TlAgSe (P4/nmm, no. 129); r2SCAN meta-GGA; E_form: -0.3 eV per atom [experiment: TlAgSe (Pnma): formation enthalpy -74.3 kJ/mol, or -0.2567 eV/atom (298 K, EMF)]
Cu3In (I4/mmm, no. 139); RPA@r²SCAN; E_form: 0.0 eV per atom
Ti6AgAu (Pm-3, no. 200), SL with (m, n) = (1, 1); DFT (PBEsol); E_form: -0.2 eV per atom
NiTe, 2D slab; HSE06+D3(BJ) (remark: doubtful: it includes the strain energy of another functional's geometry); E_form: 0.0 eV per atom
LiCuSiS3 (P1, no. 1), SL with (m, n) = (1, 1); r2SCAN meta-GGA (remark: doubtful: it includes the strain energy of another functional's geometry); E_form: -0.9 eV per atom
SrYLuH8 (Pmmm, no. 47), SL with (m, n) = (1, 1); DFT (PBEsol); E_form: -0.4 eV per atom
Ag4SbBi (F-43m, no. 216); RPA@r²SCAN; E_form: 0.1 eV per atom
PrNi2In (Pmma, no. 51); MS-PBEl (remark: doubtful: it includes the strain energy of another functional's geometry); E_form: -0.4 eV per atom